In the lab, Si3N4 (P63/m) shows a volume of 10.42 Å³/atom (diffraction). Within MS2, β-Si3N4 (space group P63/m) is found to have a volume of 10.4 Å³ per atom.
A neutral P vacancy defect (VP) in ordered In0.5Al0.5P0.5As0.5 (space group I2_12_12_1, No. 24) (calculated in a cell of 32 atoms) was studied in DFT-r2SCAN (remark: doubtful: the moment doesn't fit the electron count, so bands are partly filled on this k-mesh), where its net spin moment of the cell equals 0.778 μB and its largest spin moment on one atom equals 0.066 μB.
Experiment gives the (001) surface of Ta (Im-3m) a work function of 4.15 eV (single crystal, (001) face). Within DFT-r2SCAN, the tantalum metal (001) surface (space group Im-3m, No. 229) (8.2 Å slab) is found to have a work function of 3.76 eV.
Within DFT-HSE06, the Al6Cu2CoRu (11-20) surface (space group P3m1, No. 156) (8.2 Å slab) (remark: doubtful: it includes the strain energy of another functional's geometry) is found to have a surface energy of 1.67 J/m².
the Ag2PdBa (11-20) surface (space group R-3m, No. 166) (4.6 Å slab) was studied in DFT-PBEsol, where its work function equals 2.76 eV.
Neutral interstitial Zn (Zn_i) in Zn4SrSi3 (space group P4/mmm, No. 123) (relative to the pure elements, supercell of 32 atoms) was studied in r2SCAN+SOC (remark: doubtful: it includes the strain energy of another functional's geometry), where its formation energy equals 1.62 eV.
Experimentally, LaTiO3 (Pnma) has a = 5.612 Å (polycrystal, powder diffraction, on the paper's own axes). Within DFT-r2SCAN, perovskite lanthanum titanium trioxide (space group Pnma, No. 62) is found to have a lattice constant a of 5.604 Å, a lattice constant b of 7.883 Å, a lattice constant c of 5.560 Å, a density of 6.348 g/cm³, a mean distance to the nearest neighbour of 2.100 Å and a shortest distance between two atoms of 2.002 Å.
ZnAg2SiO4 (space group I-4, No. 82) was studied in DFT-HSE06, where its calculated band gap equals 2.09 eV.
Within DFT-PBEsol, Cu substituting for Pb in Pb3Ga3Ge2SbO14 (space group P321) (1 in 6) is found to have a net spin moment of the cell of 1 μB and a largest spin moment on one atom of 0.588 μB.
Within DFT-r2SCAN, a neutral Mo vacancy defect (Va_Mo) in MoV (space group Fd-3m, No. 227) (calculated in a cell of 32 atoms) is found to have a mean outward shift of the defect site's first shell of neighbours of -0.083 Å and a largest shift of a host atom of 0.087 Å.
Within MS0, Si substituting for C in SrCO3 (space group Imm2) (1 in 8) is found to have a calculated widest gap near the Fermi level of 4.052 eV and a calculated gap between filled and empty levels of 4.052 eV.
Within PET-OMat-S (machine-learned potential), eta-manganese(II) nitride (remark: not the ground state) is found to have a volume of 9.7 Å³ per atom.
Within DFT-r2SCAN, the Al2Ge2O7 (010) surface (space group P2_1/c, No. 14) (14.4 Å slab) is found to have an ionization energy of 8.16 eV.
Within DFT-PBEsol, a W substitutional on Sc (WSc) in Zn2Ag3Sc (space group P6_3/mmc, No. 194) (1 out of 6) is found to have a substitution energy of 3.41 eV.
YbCsI3 (space group Pnma, No. 62) was studied in DFT-PBEsol, where its volume equals 43.4 Å³ per atom.
Within DFT-HSE06, a Sn substitutional on Cd (SnCd) in sphalerite-type cadmium selenide (1 out of 16) is found to have a substitution energy of 1.56 eV.
A neutral Br vacancy defect (VBr) in PdSe6Br2 (space group P-1, No. 2) (calculated in a cell of 27 atoms) was studied in r2SCAN+D3(BJ), where its net spin moment of the cell equals 1 μB and its largest spin moment on one atom equals 0.482 μB.
Cd4ZnS4Te (space group R3m) was studied in PET-OMAD-S+D3(BJ) (machine-learned potential), where its shear modulus (Hill average) equals 16.13 GPa, its Young's modulus (Hill average) equals 44.47 GPa, its elastic constant C11 equals 83.31 GPa, its elastic constant C12 equals 48.16 GPa, its elastic constant C13 equals 45.44 GPa and its elastic constant C33 equals 106.6 GPa.
A Cu substitutional on Cd (CuCd) in CdAg2SiSe3Te (space group Cm, No. 8) (1 out of 4) was studied in r2SCAN+SOC (remark: doubtful: it includes the strain energy of another functional's geometry), where its substitution energy equals 1.29 eV.
Within DFT-r2SCAN, a neutral Si vacancy defect (VSi) (next to 4 Si) in ordered Ge2.5Si2.5C (space group P3m1, No. 156) (calculated in a cell of 36 atoms) is found to have a mean outward shift of the defect site's first shell of neighbours of -0.486 Å and a largest shift of a host atom of 0.504 Å.
Al3Ni2Mn (space group P4/mmm, No. 123) was studied in DFT-r2SCAN (remark: doubtful: it includes the strain energy of another functional's geometry), where its formation energy equals -0.56 eV per atom.
Neutral interstitial In (In_i) in Ga2In2BAs5 (space group Cm, No. 8) (calculated in a cell of 50 atoms) was studied in DFT-HSE06 (remark: doubtful: a hybrid seldom loses a moment, so this one has probably kept a false state from its start), where its calculated widest gap near the Fermi level equals 0.675 eV, its calculated gap between filled and empty levels equals 0.000 eV, its net spin moment of the cell equals 0.000 μB and its largest spin moment on one atom equals 0.000 μB.
La2CuAl6Si4 (space group R-3m) was studied in DFT-PBEsol, where its formation energy equals -0.37 eV per atom.
the LaBaS2F (100) surface (space group P4/nmm, No. 129) (8.3 Å slab) was studied in MS0 (remark: doubtful: it includes the strain energy of another functional's geometry), where its surface energy equals 0.65 J/m².
BeZnGe2As4 (space group I-4) was studied in PET-MAD-S 1.6 (machine-learned potential), where its volume equals 21.2 Å³ per atom.
Within DFT-PBEsol, Cd substituting for In in La3Rh2In3 (space group P31m) (1 in 9) is found to have a density of states within about 0.4 eV of the Fermi level of 0.731 states/eV per atom.
the HgCu2GeSe2Te2 (110) surface (space group Fmm2, No. 42) (6.0 Å slab) was studied in DFT-r2SCAN, where its ionization energy equals 5.31 eV.
Within mBEEF, Al2Zn3Ag2 (space group C2/m, No. 12) is found to have a density of states within about 0.4 eV of the Fermi level of 0.301 states/eV per atom.
A neutral In vacancy defect (VIn) in a sheet of ordered In0.25Ga0.75Se (calculated in a cell of 32 atoms) was studied in DFT-HSE06, where its calculated widest gap near the Fermi level equals 1.721 eV, its net spin moment of the cell equals 1 μB and its largest spin moment on one atom equals 0.259 μB.
Within DFT-HSE06, a neutral Ge vacancy defect (VGe) (site 1 of 3) in PdPt3Ca2Ge4 (space group P-4m2, No. 115) (calculated in a cell of 30 atoms) is found to have a density of states within about 0.4 eV of the Fermi level of 0.425 states/eV per atom.
the NiFe2Mn (11-20) surface (space group P3m1, No. 156) (6.1 Å slab) was studied in DFT (LDA), where its magnetic moment equals 2.45 μB per atom.
Within vdW-DF3-opt1, the (10-10) surface of Sc2SiTe (space group R-3m) (6.8 Å film) (remark: doubtful: it includes the strain energy of another functional's geometry) is found to have a surface energy of 1.08 J/m².